{"compound": "wolframite-type MnWO₄", "system": "opposite spins on successive (001) layers", "method": "HSE06 hybrid DFT", "magnetization M [μB per atom]": 0.00}
{"compound": "layered perovskite KLaTiO₄", "system": "at 7.5 GPa", "method": "DFT (PBEsol)", "lowest zone-center optical phonon frequency (negative if imaginary) [1/cm]": 65.98, "average electronic part of the relative permittivity": 4.644, "zero-frequency electronic refractive index (directional average)": 2.155, "refractive index difference ne − no": -0.111}
{"compound": "MnGa", "space_group": "P2₁3", "method": "DFT (PBE)", "enthalpy of formation [eV/atom]": -0.03}
{"compound": "MgCdZnTe₃", "space_group": "P3m1", "system": "under biaxial strain of -0.5% in the (0001) plane", "method": "HSE06@PBE", "calculated band gap [eV]": 1.69}
{"compound": "LiPdO6Cl", "space_group": "P312", "method": "RPBE", "mean atomic volume [Å3/atom]": 11.4}
{"compound": "SnCd3Br8", "space_group": "P-6m2", "method": "DFT-LDA", "remark": "without LO-TO splitting", "ω_max(Γ) [1/cm]": 211}
{"compound": "Hf₂Zr₂CN₃", "space_group": "R3̄m", "system": "under biaxial strain of +1.5% in the (0001) plane", "method": "PET-OMat-S (machine-learned potential)", "mean atomic volume [Å3/atom]": 12.4}
{"compound": "CaPbC₂O₆", "space_group": "R3̄", "method": "LDA+U", "remark": "doubtful", "hole effective mass mh* harmonically averaged over directions [mₑ]": 2.761}
{"compound": "BiSbSTe2", "system": "sheet, +4.5% biaxial strain in its plane", "method": "DFT (PBE)", "calculated band gap [eV]": 0.42}
{"compound": "TaNb₂C₃", "space_group": "P3̄m1", "method": "SevenNet-0 (machine-learned potential)", "arithmetic mean of the Voigt and Reuss shear moduli [GPa]": 132.8, "VRH-averaged elastic modulus E [GPa]": 346.5, "c11 [GPa]": 464.0, "c12 [GPa]": 192.8, "c13 [GPa]": 231.3, "c33 [GPa]": 417.4}
{"compound": "Li₂AgSn", "space_group": "F4̄3m", "experimental value": "volume 17.58 Å³/atom (diffraction)", "method": "RPBE", "mean atomic volume [Å3/atom]": 18.8}
{"compound": "Pr₃CrB₅C₂", "space_group": "Cmcm", "method": "DFT (PBE)", "unit-cell edge length a [Å]": 3.441, "b lattice parameter [Å]": 16.04, "lattice constant c [Å]": 10.44}
{"compound": "Hg", "space_group": "P6/mmm", "system": "+1.6% uniaxial strain along [0001], other dimensions held", "method": "PBE+D3", "average Fermi velocity [10⁵ m/s]": 9.884}
{"compound": "ordered Sn₀.₅Ge₀.₅Se₂", "space_group": "P2/m", "system": "under biaxial strain of +3% in the (100) plane", "method": "PBE+D3(BJ)", "unit-cell edge length a [Å]": 5.592, "b lattice parameter [Å]": 3.834, "lattice constant c [Å]": 6.661, "crystal density [g/cc]": 5.897, "mean NN distance [Å]": 2.657, "d_min(Ge–first shell) [Å]": 2.639}
{"compound": "ordered In₀.₅Ga₀.₅Se", "space_group": "P3̄m1", "method": "HSEsol", "calculated minimum direct band gap [eV]": 1.116}
{"compound": "PtSSe", "space_group": "P3m1", "method": "PBE+D3(BJ)", "mean atomic volume [Å3/atom]": 19.7}
{"compound": "tetragonal TaRu", "method": "DFT (PBE)", "density of states within about 0.2 eV of the Fermi energy [states/eV per atom]": 1.010, "average Fermi velocity [10⁵ m/s]": 4.873}
{"compound": "TiSiO₄", "space_group": "F4̄3m", "method": "DFT (PBEsol)", "me* [mₑ]": 3.51}
{"compound": "TiCoCu₂Al₂", "space_group": "Amm2", "method": "PET-OMat-S (machine-learned potential)", "mean atomic volume [Å3/atom]": 13.2}
{"compound": "Pb2HfSnO6", "space_group": "P4/mmm", "method": "B3LYP", "calculated band gap [eV]": 4.11}
{"compound": "HfTiO4", "space_group": "P-421m", "system": "-1.6% biaxial strain in the (110) plane", "method": "DFT (PBE)", "⟨σ∥⟩ (tension positive) [GPa]": -9.533}
{"compound": "Ga₃NPAs", "space_group": "Cm", "system": "under biaxial strain of +2% in the (001) plane", "method": "PET-MAD-S 1.6 (machine-learned potential)", "mean atomic volume [Å3/atom]": 18.0}
{"compound": "InPO₄", "space_group": "P3₁21", "system": "shear strain of +3% between the [11̄00] and [112̄0] directions", "method": "DFT (PBEsol)", "remark": "doubtful", "hole effective mass mh* harmonically averaged over directions [mₑ]": 3.340}
{"compound": "GeSi3", "space_group": "R3m", "system": "-1.5% biaxial strain in the (0001) plane", "method": "DFT-LDA", "mean atomic volume [Å3/atom]": 19.6}